compound; space group; case; lab value; functional; remark; result
ordered CuIn0.5Al0.5O2; C2/m, monoclinic; -; -; SevenNet-0 (machine-learned potential); -; formation energy -1.59 eV/atom
Ag2NiSn; P4/nmm, tetragonal; Cd substituting for Ag (13-fold site), dopant: Cd, 6.25%; -; r2SCAN; -; density of states within about 0.4 eV of the Fermi level 0.410 states/eV per atom
Cr2N5Ti3; C2/m, monoclinic; (100)-oriented surface, 17.0-Å-thick slab; -; PET-OMat-S (machine-learned potential); -; surface energy 2.25 J/m2
BaO6SnSrTi; Pmmm, orthorhombic; -; -; PBE; doubtful: the cell and its end members may not have kept one structure; energy of mixing from Ba2TiSnO6 and Sr2TiSnO6 in the P4/mmm structure 2.107 meV/atom
AsGeMgP; I212121, orthorhombic; -; -; LAK; doubtful: it includes the strain energy of another functional's geometry; formation energy -0.37 eV/atom
AsGaSe2Te; Cm, monoclinic; sheet, 2 layers thick; -; PBEsol+D3(BJ); doubtful; work function 5.18 eV
GeN2OSi; Cc, monoclinic; neutral antisite Ge on the Si sublattice, 30-site supercell, all Δμ = 0 relative to the elemental phases; -; PBE; doubtful: it includes the strain energy of another functional's geometry; formation energy 2.88 eV
Cd4TeSe3; Pm-3m; -; -; PET-OMat-S (machine-learned potential); -; volume 25.1 Å³/atom
ordered Ge0.25Si0.75; P2/m, monoclinic; -; -; PET-OMAD-S (machine-learned potential); -; volume 20.6 Å³/atom
CuO2Sn; P4mm, tetragonal; sheet, 3 layers thick; -; PBE+U; -; work function 5.10 eV
3R-MoS2; R3m; sheet, 4 layers; MoS2 (2H monolayer, P63/mmc): ionisation energy = 6.02 eV (monolayer, UPS); r²SCAN+rVV10; doubtful; ionization energy 5.25 eV
GeSiW; I4mm, tetragonal; -; -; PET-OMat-S (machine-learned potential); -; volume 14.5 Å³/atom
O3RuSr; Cmcm, orthorhombic; neutral O vacancy (5-fold site), 30-site supercell, all Δμ = 0 relative to the elemental phases; -; r2SCAN; doubtful: it includes the strain energy of another functional's geometry; formation energy 3.82 eV
Fe; I4/mmm, tetragonal; -; Fe (fcc, Fm-3m): ordered moment = 0.7 μB (for Fe, metastable fcc phase); PBE; -; "density of states within about 0.4 eV of the Fermi level 1.277 states/eV per atom; largest spin moment on one atom 1.574 μB"
Rh3Si2; P-3m1, trigonal; (0001)-oriented surface, 5.0-Å-thick slab; -; PBEsol; -; "mean distance to the nearest neighbour 2.388 Å; distance between the film's outermost nuclei 3.088 Å; shortest distance between two atoms 2.364 Å"
MgO4Sn3; -; sheet; -; LDA; doubtful; ionization energy 5.58 eV
RuCoNiCu; I-4m2; (100) surface, 7.1 Å film; -; PBEsol; -; "mean distance to the nearest neighbour 2.413 Å; distance between the film's outermost nuclei 5.543 Å; shortest distance between two atoms 2.369 Å"
SnSSe; P3m1; neutral Se-on-Sn antisite (site 1 of 2), 24-atom cell, from the pure elements; -; r²SCAN+D3(BJ); doubtful: it includes the strain energy of another functional's geometry; formation energy 2.25 eV
MoNb; Cmmm, orthorhombic; (010)-oriented surface, 18.2-Å-thick slab; -; PBEsol; -; "mean distance to the nearest neighbour 2.728 Å; distance between the film's outermost nuclei 15.90 Å; shortest distance between two atoms 2.658 Å"
Al5GaSe3Te3; -; sheet; -; PBEsol; doubtful; ionization energy 5.49 eV
BaSi; Cmcm, orthorhombic; (001)-oriented surface, 4.1-Å-thick slab; -; rSCAN; -; density of states at the Fermi level 1.001 states/eV per atom
PbSeSn2Te2; P3m1, trigonal; (11-20)-oriented surface, 8.8-Å-thick slab; -; HSE06@PBE; -; ionization energy 4.72 eV
AgFSSr; P4/nmm, tetragonal; -; a = 4.059 Å; PBEsol; -; "lattice constant a 4.040 Å; lattice constant c 8.913 Å"
rock-salt CTa; -; (110)-oriented surface, 6.3-Å-thick slab; CTa (phase not stated): mean surface energy = 1.29 J/m² (1373 K); PBEsol; -; surface energy 3.64 J/m2